First-principles data

PET-MAD-S 1.6 (machine-learned potential) predicts that M'-type TaYO4 has a V/N of 12 Å3/atom. In the lab, it shows a volume of 12.21 Å³/atom (diffraction).
PET-OMAD-S (machine-learned potential) gives WSi (P2_13, No. 198) a V/N of 14 Å3/atom.
DFT-HSE06 gives GaCuRhCa2 (Imm2, No. 44) (at 2 GPa) a V/N of 20 Å3/atom.
HSE12s predicts that MnSiAl (P42/mmc) (remark: doubtful) has a V/N of 17 Å3/atom.
CHGNet 0.3.0 (machine-learned potential) gives In4N2PSb (P3m1, No. 156) ((0001) biaxial strain, ε = -1%) (remark: doubtful: it relaxed to a cell whose proportions differ from the given one's by over 8%) a V/N of 22 Å3/atom.
DFT-r2SCAN gives Zr2C (R-3m) a V/N of 17 Å3/atom.
DFT-r2SCAN predicts that SnAg2Cu (C2/m, No. 12) has a V/N of 17 Å3/atom.
DFT-r2SCAN predicts that Sr3Ga2O6 (I4/mmm) has a V/N of 14 Å3/atom.
DFT-r2SCAN gives GaAl4N5 (Immm, No. 71) ((001) biaxial strain, ε = -3.6%) a V/N of 8 Å3/atom.
AM05 gives Al5Mo3 (Fmm2, No. 42) a V/N of 15 Å3/atom.
DFT-r2SCAN gives CrAu2O2 (P-3m1, No. 164) ((0001) biaxial strain, ε = -1%) a V/N of 13 Å3/atom.
MACE-MPA-0 (machine-learned potential) gives Ag3PO4 (I-42m, No. 121) a V/N of 15 Å3/atom. Experiment gives Ag3PO4 (P-43n) a volume of 13.68 Å³/atom (diffraction).